DFT results

Q: What does r2SCAN0 give for Cd₄STe₄Zn (R3m, #160) ((112̄0) biaxial strain, ε = -1%)?
A: The computed band gap is 2.07 eV.

Task: estimate the HISS result for Cs₃Fr₂H₆Na (Cm, #8).
Answer: computed band gap 3.29 eV

Q: What does HSE12 give for NbRh2Hg (I4/mmm) (+2% biaxial strain in the (001) plane)?
A: The computed band gap is 0.00 eV.

Q: What does r2SCAN+D4 give for Be₂MgS₂Se (Cc, #9) (under uniaxial strain of +2.4% in the [001] direction, other dimensions fixed)?
A: The computed band gap is 3.45 eV.

Q: What does N12-SX give for FeNaS₃ (R3̄, #148) ((0001) biaxial strain, ε = +2%)?
A: The computed band gap is 0.00 eV.

Task: estimate the HSE06+D3(BJ) result for HfSe₄Sn (C2/m, #12).
Answer: computed band gap 0.88 eV

Task: estimate the r2SCAN0 result for hexagonal TeZn (P6₃mc, #186) (uniaxial [112̄0] strain of +1.5%).
Answer: computed band gap 3.16 eV
In the lab, TeZn (P63mc) shows a band gap of 2.3 eV (nanostructure, micro-photoluminescence of single nanowires at room temperature).

Task: estimate the DFT (PBEsol) result for Ag₃Pt₄Zn (I4/mmm, #139) (in the unit cell of Mg₃Pt₄Zn).
Answer: computed band gap 0.00 eV

Q: What does MS2 give for Mg₂O₄Pb (Fd3̄m, #227)?
A: The computed band gap is 0.95 eV.

Q: What does HSE06 hybrid DFT give for AgCl₄Cs₅ (I4/mmm, #139) (uniaxial [001] strain of +0.8%)?
A: The computed band gap is 1.89 eV.

Task: estimate the HISS result for ScZrSi2Bi2 (P4mm).
Answer: computed band gap 0.00 eV

Q: What does vdW-DF3-opt2 give for Ti5InAl4 (P4/mmm)?
A: The computed band gap is 0.00 eV.